r2SCANh gives MgO2 (Pa-3) an atomic volume of 9.3 Å³/atom.

r2SCAN gives tetragonal cesium copper aluminum fluoride Cs2CuAlF6 (P4/mmm) an atomic volume of 16.5 Å³/atom.

r2SCAN+rVV10 predicts that hexagonal Cs3Ge5H (P6_3/mmc) has an atomic volume of 36.7 Å³/atom.

r2SCAN predicts that hexagonal zirconium beryllium carbide Zr2BeC2 (P6_3/mmc) has an atomic volume of 11.5 Å³/atom.

r2SCAN+rVV10 predicts that Ag2CdBr4 (I-4) has an atomic volume of 30.0 Å³/atom.

r2SCAN predicts that monoclinic barium copper oxide Ba4CuO5 (P2_1/m) has an atomic volume of 21.2 Å³/atom.

r2SCAN predicts that CsMgPdF5 (Imma) has an atomic volume of 16.1 Å³/atom.

r2SCAN+U predicts that RbTiF5 (P21) has an atomic volume of 15.9 Å³/atom.

r2SCAN+rVV10 gives trigonal lanthanum osmium iodide La2OsI2 (P-3m1) an atomic volume of 34.7 Å³/atom.

r2SCAN+rVV10 predicts that NbVO3(OH) (P1) has an atomic volume of 9.9 Å³/atom.

r2SCAN+rVV10 predicts that glaserite-type K3ScV2O8 has an atomic volume of 14.9 Å³/atom. Experiment gives it a volume of 15.36 Å³/atom (293 K, diffraction).

r2SCAN+rVV10 predicts that TiOSe (R-3m) has an atomic volume of 15.4 Å³/atom.

r2SCAN+rVV10 predicts that tetragonal ordered CoI1.5Cl0.5 (I4_1/acd) has an atomic volume of 34.5 Å³/atom.

r2SCAN gives hexagonal Hf-Ni-Ir-Al compound Hf3NiIr2Al3 (P-62m) an atomic volume of 16.4 Å³/atom.

r2SCAN+U gives orthorhombic titanium vanadium oxide TiVO4 (C222_1) an atomic volume of 11.2 Å³/atom.

r2SCAN+U predicts that tetragonal strontium titanium molybdenum oxide Sr2TiMoO6 (I4/m) has an atomic volume of 12.4 Å³/atom.